| Compound | Space group | Case | Method | Result | experiment |
|---|---|---|---|---|---|
| Fe3NiN | Pm-3m | at 6 GPa | DFT (PBEsol) | lattice constant a 3.661 Å; density 8.130 g/cm³; mean distance to the nearest neighbour 1.982 Å; shortest distance from N to its first shell of neighbours 1.830 Å; longest distance from N to its first shell of neighbours 1.830 Å; change in volume -4.373 % | Fe3NiN (cubic, Fe4N type, Pm-3m) at ambient pressure: a = 3.784 Å |
| cesium sodium iron fluoride (Cs$_{2}$NaFeF$_{6}$) | Fm$\bar{3}$m, cubic | - | DFT (PBEsol) | lattice constant a 8.700 Å; density 4.626 g/cm³; mean distance to the nearest neighbour 2.233 Å; shortest distance from F to its first shell of neighbours 1.969 Å; longest distance from F to its first shell of neighbours 1.969 Å | a = 8.739 Å (elpasolite, metastable high-pressure phase, diffraction) |
| Tb-Ni-Cd compound Tb$_{2}$NiCd$_{8}$ | P4/mmm, tetragonal | - | DFT (PBE) | lattice constant a 4.687 Å; lattice constant c 11.61 Å | - |
| cubic Ag2O | Pn-3m | - | DFT (PBEsol) | lattice constant a 4.703 Å; density 7.397 g/cm³; mean distance to the nearest neighbour 2.037 Å | a = 4.69 Å (cuprite), density 7.143 g/cm³ (cubic, 289.8 K) |
| ordered Hf$_{0.5}$Zr$_{0.5}$GeO$_{4}$ | I$\bar{4}$, tetragonal | - | DFT (PBE) | lattice constant a 4.901 Å; lattice constant c 10.64 Å; density 7.054 g/cm³; mean distance to the nearest neighbour 1.853 Å; shortest distance from Zr to its first shell of neighbours 2.150 Å; longest distance from Zr to its first shell of neighbours 2.293 Å | - |
| tetragonal HfSrO$_{3}$ | - | - | DFT (PBEsol) | lattice constant a 5.708 Å; lattice constant c 8.250 Å; density 7.763 g/cm³; mean distance to the nearest neighbour 2.170 Å; shortest distance from Hf to another atom 2.063 Å | HfSrO3 (orthorhombic perovskite, Pnma): density 7.6 g/cm³ |
| HfSn3O8 | Pmmm | - | DFT (PBEsol) | lattice constant a 3.205 Å; lattice constant b 6.762 Å; lattice constant c 6.790 Å; density 7.477 g/cm³; mean distance to the nearest neighbour 2.071 Å; shortest distance from Sn to its first shell of neighbours 2.069 Å | - |
| PdMnSbBi | P3m1, trigonal | - | DFT (PBEsol) | lattice constant a 4.179 Å; lattice constant c 5.542 Å; density 9.747 g/cm³; mean distance to the nearest neighbour 2.730 Å; shortest distance from Pd to its first shell of neighbours 2.683 Å; longest distance from Pd to its first shell of neighbours 2.859 Å | - |
| hexagonal close-packed Mg | - | -2.4% (11$\bar{2}$0) biaxial strain | DFT (PBEsol) | lattice constant a 3.130 Å; lattice constant c 5.047 Å; density 1.843 g/cm³; mean distance to the nearest neighbour 3.111 Å; shortest distance from Mg to its first shell of neighbours 3.111 Å; longest distance from Mg to its first shell of neighbours 3.240 Å | unstrained Mg (HCP, P63/mmc): density 1.74 g/cm³ (298 K); unstrained Mg (hcp, P63/mmc): a = 3.209, c = 5.211 Å (298 K) |
| bcc La | - | P = 1 GPa | DFT (r2SCAN) | lattice constant a 4.205 Å; density 6.203 g/cm³; mean distance to the nearest neighbour 3.642 Å; shortest distance from La to its first shell of neighbours 3.642 Å; longest distance from La to its first shell of neighbours 3.642 Å; change in volume -3.540 % | La (γ (bcc), Im-3m) at ambient pressure: a = 4.26 Å (above 865 °C); La (γ, Im-3m) at ambient pressure: density 5.97 g/cm³ (higher allotrope, not at 20 C) |
| GeBiSbTe₄ | R3m | -2% biaxial strain in the (0001) plane | DFT (PBEsol) | lattice constant a 4.184 Å; lattice constant c 40.55 Å; density 7.406 g/cm³; mean distance to the nearest neighbour 2.977 Å; shortest distance from Te to its first shell of neighbours 2.866 Å; longest distance from Te to its first shell of neighbours 3.347 Å | - |
| ordered Mg$_{0.5}$Zn$_{0.5}$Se | P3m1, trigonal | +1% strain applied along the [1$\bar{1}$00] axis | DFT (PBE) | lattice constant a 4.174 Å; lattice constant c 6.772 Å; density 4.053 g/cm³; mean distance to the nearest neighbour 2.514 Å; shortest distance from Se to its first shell of neighbours 2.487 Å; longest distance from Se to its first shell of neighbours 2.609 Å | - |
| zirconium oxide (ZrO$_{2}$) | I4/m, tetragonal | - | DFT (PBEsol) | lattice constant a 9.247 Å; lattice constant c 3.983 Å; density 4.805 g/cm³; mean distance to the nearest neighbour 1.989 Å | ZrO2 (baddeleyite, P21/c): density 5.69 g/cm³ |
| Al$_{2}$In$_{2}$BN$_{5}$ | R3m, rhombohedral | - | DFT (PBE) | lattice constant a 3.204 Å; lattice constant c 39.79 Å; density 5.133 g/cm³; mean distance to the nearest neighbour 1.843 Å; shortest distance from N to its first shell of neighbours 1.473 Å; longest distance from N to its first shell of neighbours 2.164 Å | - |
| lanthanum titanium aluminum oxide (La$_{3}$TiAl$_{2}$O$_{9}$) | Cmmm, orthorhombic | +0.8% (001) biaxial strain | DFT (r2SCAN) | lattice constant a 5.452 Å; lattice constant b 16.40 Å; lattice constant c 3.836 Å; density 6.415 g/cm³; mean distance to the nearest neighbour 2.048 Å; shortest distance from Ti to its first shell of neighbours 1.918 Å | - |
| Hf$_{3}$CN$_{2}$ | P$\bar{3}$m1, trigonal | - | DFT (PBE) | lattice constant a 3.248 Å; lattice constant c 7.935 Å; density 13.19 g/cm³; mean distance to the nearest neighbour 2.276 Å; shortest distance from N to its first shell of neighbours 2.270 Å; longest distance from N to its first shell of neighbours 2.333 Å | - |
| γ-CuBr | - | +2% strain applied along the [111] axis | DFT (PBEsol) | lattice constant a 5.598 Å; density 5.432 g/cm³; mean distance to the nearest neighbour 2.421 Å; shortest distance from Br to its first shell of neighbours 2.421 Å; longest distance from Br to its first shell of neighbours 2.426 Å | unstrained CuBr (zinc blende, F-43m): a = 5.69 Å (300 K, X-ray diffraction); unstrained CuBr (γ, F-43m): density 5.137 g/cm³ (289 K, pycnometry) |
| Ga$_{6}$In$_{6}$TeS$_{2}$Se$_{9}$ | P31m, trigonal | +1.2% (0001) biaxial strain | PBE+D3(BJ) | lattice constant a 6.804 Å; lattice constant c 16.47 Å; density 5.054 g/cm³; mean distance to the nearest neighbour 2.564 Å; shortest distance from In to its first shell of neighbours 2.527 Å; longest distance from In to its first shell of neighbours 2.805 Å | - |
| ZrPtSi | Pnma | +0.75% biaxial strain in the (001) plane | DFT (PBEsol) | lattice constant a 6.633 Å; lattice constant b 3.916 Å; lattice constant c 7.497 Å; density 10.72 g/cm³; mean distance to the nearest neighbour 2.569 Å; shortest distance from Si to its first shell of neighbours 2.475 Å | ZrPtSi (Pnma): a = 6.597, b = 3.902, c = 7.539 Å (quoted from experiment, on the paper's own axes) |
| rocksalt TiC | Fm$\bar{3}$m, cubic | - | DFT (PBE) | lattice constant a 4.332 Å; density 4.891 g/cm³; mean distance to the nearest neighbour 2.166 Å | a = 4.327 Å (fcc, X-ray diffraction), density 4.93 g/cm³ (face-centred cubic, 298 K) |
| ordered Sn$_{1.5}$Ge$_{0.5}$SiN$_{4}$ | Pm, monoclinic | +1.5% (001) biaxial strain | DFT (PBEsol) | lattice constant a 8.293 Å; lattice constant b 3.221 Å; lattice constant c 8.229 Å; density 5.142 g/cm³; mean distance to the nearest neighbour 1.838 Å; shortest distance from Sn to its first shell of neighbours 1.985 Å | - |
| Na$_{2}$H$_{3}$CO$_{4}$F | P2$_{1}$/m, monoclinic | +1% (010) biaxial strain | DFT (r2SCAN) | lattice constant a 5.069 Å; lattice constant b 6.159 Å; lattice constant c 7.176 Å; density 2.230 g/cm³; mean distance to the nearest neighbour 1.362 Å; shortest distance from Na to its first shell of neighbours 2.334 Å | - |
| platinum nickel silicide (Pt$_{3}$NiSi$_{4}$) | Pm, monoclinic | +1% (001) biaxial strain | DFT (PBE) | lattice constant a 5.558 Å; lattice constant b 3.607 Å; lattice constant c 5.884 Å; density 10.65 g/cm³; mean distance to the nearest neighbour 2.392 Å; shortest distance from Ni to its first shell of neighbours 2.367 Å | - |
| ordered Sn$_{0.5}$Ge$_{0.5}$O | Cmc2$_{1}$, orthorhombic | - | rev-vdW-DF2 | lattice constant a 4.700 Å; lattice constant b 4.900 Å; lattice constant c 11.48 Å; density 5.612 g/cm³; mean distance to the nearest neighbour 1.985 Å; shortest distance from Sn to its first shell of neighbours 2.150 Å | - |
| ordered Hf$_{1.5}$Ti$_{0.5}$AlC | P$\bar{3}$m1, trigonal | +1.5% (0001) biaxial strain | DFT (r2SCAN) | lattice constant a 3.264 Å; lattice constant c 28.16 Å; density 8.455 g/cm³; mean distance to the nearest neighbour 2.414 Å; shortest distance from Ti to its first shell of neighbours 2.178 Å; longest distance from Ti to its first shell of neighbours 2.178 Å | - |
| Zn$_{3}$SSe$_{2}$ | I$\bar{4}$m2, tetragonal | -3% strain applied along the [001] axis | DFT (PBEsol) | lattice constant a 3.967 Å; lattice constant c 16.12 Å; density 5.053 g/cm³; mean distance to the nearest neighbour 2.382 Å; shortest distance from S to its first shell of neighbours 2.341 Å; longest distance from S to its first shell of neighbours 2.341 Å | - |
| magnesium sulfide (MgS) | P6$_{3}$mc, hexagonal | - | DFT (PBE) | lattice constant a 4.032 Å; lattice constant c 19.65 Å; density 2.030 g/cm³; mean distance to the nearest neighbour 2.464 Å | MgS (Fm-3m): density 2.66 g/cm³ (calculated from X-ray cell) |
| ordered In$_{0.625}$Ga$_{0.375}$Te$_{0.375}$Se$_{0.625}$ | Cm, monoclinic | -1% strain applied along the [010] axis | PBE+D3(BJ) | lattice constant a 34.02 Å; lattice constant b 4.008 Å; lattice constant c 7.058 Å; density 5.495 g/cm³; mean distance to the nearest neighbour 2.612 Å; shortest distance from Te to its first shell of neighbours 2.663 Å | - |
| Sc2YInO6 | R3 | +1% biaxial strain in the (0001) plane | DFT (r2SCAN) | lattice constant a 5.553 Å; lattice constant c 14.35 Å; density 5.065 g/cm³; mean distance to the nearest neighbour 2.106 Å; shortest distance from Sc to its first shell of neighbours 2.073 Å; longest distance from Sc to its first shell of neighbours 2.219 Å | - |
| SnMoS4 | P-6m2 | - | PBE+D3(BJ) | lattice constant a 3.367 Å; lattice constant c 11.88 Å; density 4.881 g/cm³; mean distance to the nearest neighbour 2.500 Å; shortest distance from Mo to its first shell of neighbours 2.455 Å; longest distance from Mo to its first shell of neighbours 2.455 Å | - |
| potassium nickel chromium oxide (K$_{3}$NiCrO$_{4}$) | Cmcm, orthorhombic | - | PBE+U | lattice constant a 6.230 Å; lattice constant b 9.242 Å; lattice constant c 10.87 Å | - |
| lanthanum manganese fluoride (LaMnF$_{7}$) | P2$_{1}$, monoclinic | - | PBE+U | lattice constant a 6.152 Å; lattice constant b 5.655 Å; lattice constant c 8.297 Å; β of the conventional cell 102.1 ° | - |